Simulation summary

Compound, Space group, Case, measured, Method, Remark, Result
fcc Ti, -, "hafnium on a lattice site, sublattice concentration 1/27", -, PBE, -, density of states within about 0.4 eV of the Fermi energy 1.697 states/eV per atom
4H-Ag, P63/mmc, "(0001) surface, 7.1 Å film", Ag (Fm-3m): mean surface energy 1.14 J/m² (crystal-vapor), PBE, -, specific surface energy 0.84 J m-2
corundum-type In2O3, R-3c, "(0001) surface, 4.8 Å film", In2O3 (Ia-3): ionisation energy 8.15 eV, r2SCAN, -, valence band maximum below the vacuum level 5.67 eV
BN, -, "tin substitutional on boron in a sheet, sublattice concentration 1/16", -, r2SCAN, -, substitutional energy 6.13 eV
hexagonal Li3Bi, P63/mmc, "(0001) facet, film 8.5 angstroms in thickness", Li3Bi (Fm-3m): ionisation energy 3.6 eV (photoemissive threshold), HSE06, -, valence band maximum below the vacuum level 3.30 eV
romarchite (SnO), -, "free-standing 2D crystal, 1 layer thick", "SnO (P4/nmm): ionisation energy 4.65 eV (film, p-type, measured in air, photoelectron spectroscopy in air)", LDA, -, valence band maximum below the vacuum level 5.49 eV
AlB2-type MgB2, P6/mmm, -, -, r²SCAN+rVV10, -, density of states within about 0.4 eV of the Fermi energy 0.211 states/eV per atom
B2 YZn, Pm-3m, -, volume 22.56 Å³/atom (diffraction), revPBE, -, volume 23.4 Å3/atom
monoclinic YInSc3N5, Cm, -, -, r2SCAN, -, electron effective mass 0.39 m_e
Zn2ZrTiO6, C2/m, -, -, rigid-ion Morse (force field), -, volume 12.4 Å3/atom
cubic Ag3AuCd4Sb4, P-43m, -, -, PBE, -, volume 24.9 Å3/atom
NbW2Mo3, C2/m, "(100) surface, 19.0 Å film", -, PBEsol, -, electron work function 4.19 eV
tetragonal Fe3Ga, P4/mmm, "tin substitutional on gallium, 1-in-8 doping, with -0.75% equibiaxial strain parallel to (001)", -, MACE-MPA-0 (machine-learned potential), -, substitutional energy 1.04 eV
trigonal ordered Ga0.5Al0.5N, P3m1, "(11-20) facet, film 6.3 angstroms in thickness", -, PET-OMAD-S (machine-learned potential), -, specific surface energy 2.06 J m-2
orthorhombic ScZrGa2, Pmmm, "(1 1 0) facet, film 9.6 angstroms in thickness", -, PBEsol, -, density of states within about 0.2 eV of the Fermi energy 0.890 states/eV per atom
CaFCl, P63/mmc, "La substituting for Ca, 1 in 8", -, r²SCAN+D3(BJ)-ATM, -, calculated max. energy gap near EF 5.642 eV; calculated ε(lowest unoccupied) − ε(highest occupied) 0.000 eV
orthorhombic ordered W0.5Mo0.5GeSi, Cmmm, -, -, PBE, -, volume 14.5 Å3/atom
orthorhombic FeB, Pnma, -, "ordered moment 1.1 μB (for Fe, 4 K, magnetisation)", PBEsol, -, density of states within about 0.4 eV of the Fermi energy 0.791 states/eV per atom; electron spin polarization in an energy window around EF -65.72 %; largest atomic spin magnetic moment 1.164 Bohr magnetons
cubic BaSnO3, Pm-3m, -, volume 13.87 Å³/atom (diffraction), PBEsol, -, volume 14.1 Å3/atom
rhombohedral FeIrCo12, R-3, -, -, LDA, -, density of states within about 0.4 eV of the Fermi energy 1.421 states/eV per atom; electron spin polarization in an energy window around EF -24.90 %; largest atomic spin magnetic moment 2.428 Bohr magnetons
orthorhombic ordered Cd0.75Zn0.25Te0.5Se0.5, Cmm2, -, -, PBE+D3(BJ), -, calculated electronic band gap 0.46 eV
L12 PdAu3, -, -, -, PBEsol, -, volume 16.3 Å3/atom
WSSe, R3m, -, -, PBE+D3(BJ), -, enthalpy of formation -0.76 eV atom⁻¹
LaSbTe, P4/nmm, "(100) surface, 8.7 Å film", -, PBE, doubtful: it includes the strain energy of another functional's geometry, specific surface energy 0.69 J m-2